When ordered Ba<sub>0.5</sub>Ca<sub>0.5</sub>Mg<sub>2</sub>Sb<sub>2</sub> (space group Cmmm, no. 65) ((1,1) superlattice) is calculated with PBE0, the E<sub>onset</sub> (α = 10 μm⁻¹) is 2.518 eV, the spectral reflectance at 589 nm is 34.22 %, the real refractive index (589 nm) is 3.817, the imaginary refractive index (589 nm) is 0.092, the real refractive index (193 nm) is 1.030 and the imaginary refractive index (193 nm) is 2.374.
When germanium disulfide (GeS<sub>2</sub>) (space group P4<sub>2</sub>/nmc, no. 137) is calculated with HSEsol, the E<sub>onset</sub> (α = 10 μm⁻¹) is 4.276 eV, the spectral reflectance at 589 nm is 18.99 %, the real refractive index (589 nm) is 2.545, the imaginary refractive index (589 nm) is 0.000, the real refractive index (193 nm) is 2.748 and the imaginary refractive index (193 nm) is 2.221. Experimentally, GeS2 (amorphous) has a refractive index of 2.2 (at 589 nm).
When ordered Ba<sub>0.5</sub>Sr<sub>0.5</sub>CdBiH (space group P2<sub>1</sub>/m, no. 11) ((2,2) superlattice) is calculated with r²SCAN, the E<sub>onset</sub> (α = 10 μm⁻¹) is 1.690 eV, the spectral reflectance at 589 nm is 44.20 %, the real refractive index (589 nm) is 4.630, the real refractive index (193 nm) is 0.848 and the imaginary refractive index (193 nm) is 1.702.
When cubic perovskite lanthanum aluminate is calculated with r²SCAN, the E<sub>onset</sub> (α = 10 μm⁻¹) is 5.189 eV, the spectral reflectance at 589 nm is 13.02 %, the real refractive index (589 nm) is 2.129, the imaginary refractive index (589 nm) is 0.000, the real refractive index (193 nm) is 2.175 and the imaginary refractive index (193 nm) is 0.806. Measurements on LaAlO3 (R-3c) find a refractive index of 2 (at 1240 nm, spectroscopic ellipsometry).